Calculated properties

crystal & space group & system & expt. & functional & result \\
\hline
KYHfTiO₆ & No. 216 & in the unit cell of KLaHfTiO₆ & - & GW (G0W0@PBE) & calculated E_g (direct) 3.722 eV \\
BaZrV2O8 & P-3m1 & - & - & HSE06 hybrid DFT & onset energy of strong light absorption (abs. coeff. 10/μm) 4.895 eV; reflectance at 589 nm 10.76 %; n(589 nm) 1.976; imaginary refractive index (589 nm) 0.000; n(193 nm) 2.223; imaginary refractive index (193 nm) 1.015 \\
B1 TiC & - & - & volume = 10.13 Å³/atom (diffraction) & BLYP & average volume per atom 10.6 Å³/atom \\
Hg₃ZnSTe₃ & No. 160 & - & - & DFT (PBEsol) & bulk elastic modulus 45 GPa \\